At the PBEsol level, MgAu4Sb2 (space group P42/mnm) shows a density of states within about 0.4 eV of the Fermi level of 0.294 states/eV per atom.
At the PBEsol level, BaNbP2 (space group R-3m) shows a density of states within about 0.2 eV of the Fermi level of 0.596 states/eV per atom and a mean Fermi velocity of 3.812 10⁵ m/s.
At the PBEsol level, TiPo (space group P6<sub>3</sub>/mmc, hexagonal) shows a lowest optical phonon at the zone centre (negative if imaginary) of 93.73 cm⁻¹.
At the HSE06 level, wadsleyite (Mg2SiO4) (space group Imma) (+2.4% biaxial strain in the (001) plane) shows a calculated smallest direct gap of 6.379 eV. When unstrained Mg2SiO4 (forsterite, Pnma) is measured, the band gap is 7.8 eV.
According to LDA, TaW<sub>2</sub>S<sub>6</sub> (space group Cm, monoclinic) (+0.8% [010] uniaxial strain) has a density of states within about 0.2 eV of the Fermi level of 0.300 states/eV per atom.
At the r²SCAN level, HfZrSn<sub>2</sub>As<sub>2</sub> (space group P4mm, tetragonal) shows a lattice constant a of 3.911 Å, a lattice constant c of 8.464 Å, a density of 8.425 g/cm³ and a mean distance to the nearest neighbour of 2.787 Å.
According to GW (G₀W₀@PBEsol), Ag<sub>2</sub>PbSiO<sub>4</sub> (space group I-4, tetragonal) (at 8 GPa) has a calculated smallest direct gap of 2.233 eV.
At the HSE06 level, Li<sub>10</sub>Zn<sub>4</sub>O<sub>9</sub> (space group P4<sub>2</sub>/nmc, tetragonal) (+0.5% equibiaxial strain in (001)) shows a lattice constant a of 9.734 Å, a lattice constant c of 4.606 Å, a density of 3.614 g/cm³, a mean distance to the nearest neighbour of 1.925 Å, a shortest distance from Zn to its first shell of neighbours of 1.978 Å and a longest distance from Zn to its first shell of neighbours of 2.005 Å.
At the r²SCAN level, Ti<sub>3</sub>Mo<sub>3</sub>CN<sub>2</sub> (space group P31m, trigonal) shows a calculated band gap of 0.00 eV.
At the r²SCAN level, Al<sub>4</sub>NAsSb<sub>2</sub> (space group P3m1, trigonal) shows a density of 4.054 g/cm³, a mean distance to the nearest neighbour of 2.316 Å, a lattice constant a of 3.974 Å, a lattice constant c of 13.19 Å and a mean distance from the Al site to its first shell of neighbours of 2.412 Å.
At the r²SCAN level, NaBe<sub>4</sub>Sb<sub>3</sub> (space group R-3m, rhombohedral) shows a density of 4.330 g/cm³, a mean distance to the nearest neighbour of 2.534 Å, a lattice constant a of 4.097 Å, a lattice constant c of 33.59 Å and a mean distance from the Sb site to its first shell of neighbours of 2.535 Å.
According to r²SCAN, cadmium gallate (space group P-42m, tetragonal) has a formation energy of -1.76 eV/atom. Experiment gives CdGa2O4 (Fd-3m) a formation enthalpy of -1355 kJ/mol (298 K).
According to PBEsol+DMFT, Co3B2 (space group P4/mbm) (at 6 GPa) has a largest lasting moment of a d shell in the paramagnet of 0.293 μB, a largest instantaneous moment of a d shell of 1.446 μB and a mass enhancement of the quasiparticles of 1.510.
At the r²SCAN level, Ga<sub>2</sub>AsTe (space group P6<sub>3</sub>/mmc, hexagonal) shows an elastic constant C11 of 77.13 GPa, an elastic constant C12 of 78.59 GPa, an elastic constant C13 of 43.62 GPa, an elastic constant C33 of 122.2 GPa and an elastic constant C44 of 2.22 GPa.
At the HSE06 level, BaMn<sub>2</sub>F<sub>6</sub> (space group P-31m, trigonal) shows a density of 3.958 g/cm³, a mean distance to the nearest neighbour of 2.182 Å, a lattice constant a of 5.630 Å, a lattice constant c of 5.521 Å and a mean distance from the Ba site to its 6 nearest neighbours of 2.624 Å.
At the vdW-DF3-opt1 level, 2H-niobium diselenide (+2% [11-20] uniaxial strain) shows a volume of 22.0 Å³/atom. Experimentally, unstrained NbSe2 (P63/mmc) has a volume of 21.44 Å³/atom (diffraction).